## ordered MgSi0.25Ge0.75 [No. 38]
PBE results
E_form: 0.01 eV/atom

## GeSb2Se4 [No. 119], under 1 GPa
PBE results
atomic volume: 26.1 Å³/atom

## W2MoSi6 [No. 21]
PBEsol results
Voigt–Reuss–Hill shear modulus: 158.6 GPa
VRH Young's modulus: 386.9 GPa
Poisson's ratio from the Hill-averaged bulk and shear moduli: 0.220
longitudinal wave velocity of the polycrystalline aggregate: 7.098 km/s
speed of sound (shear waves, polycrystal): 4.252 km/s
Debye temperature from elastic constants: 591.2 K

## CoCu [P63/mmc]
PET-OMat-S (machine-learned potential) results
atomic volume: 11.3 Å³/atom

## Ru2CTe [No. 31]
PET-OMAD-S (machine-learned potential) results
atomic volume: 15.2 Å³/atom

## FeAlNAs [No. 156]
PBE results
remark: not the ground state
atomic volume: 15.8 Å³/atom

## HgZn5S6 [No. 156]
PBE results
computed bandgap: 0.91 eV

## LiLu2ZnIn2 [No. 187]
PBE results
electronic density of states near the Fermi level (within about 0.2 eV): 0.766 states/eV per atom

## Ba2PbTiO6 [No. 25], -1.2% strain applied along the [100] axis
r²SCAN results
remark: doubtful
hole conductivity effective mass (directional harmonic mean): 2.210 m_e

## MgAg2In [No. 225]
PBE results
bulk modulus: 68 GPa

## GdVO3 [P21/c]
PBE+U results
E_form: -3.24 eV/atom

## RuFe3Si4 [R3], +0.5% biaxial strain in the (0001) plane
PBEsol results
atomic volume: 11.4 Å³/atom

## rock-salt NaH, (001)-plane biaxial strain: -2.25%
PET-OMAD-S (machine-learned potential) results
atomic volume: 13.3 Å³/atom
experiment: unstrained NaH (Fm-3m): volume 14.53 Å³/atom (diffraction)

## ordered Si0.5Ge2.5N4 [No. 6]
SevenNet-0 (machine-learned potential) results
E_form: -0.28 eV/atom

## hexagonal InN, (0001)-plane biaxial strain: +1.2%
SCAN results
energy difference ΔE with respect to the unstrained lattice: 2.839 meV atom⁻¹
mean biaxial stress (tension positive): 2.809 GPa

## ScPb2BiO6 [Amm2], on the lattice of ScPb2NbO6
PBE results
nearest-neighbor distance averaged over all atoms: 2.125 Å
mean distance d_avg of the 4 nearest atoms from the Bi site: 2.054 Å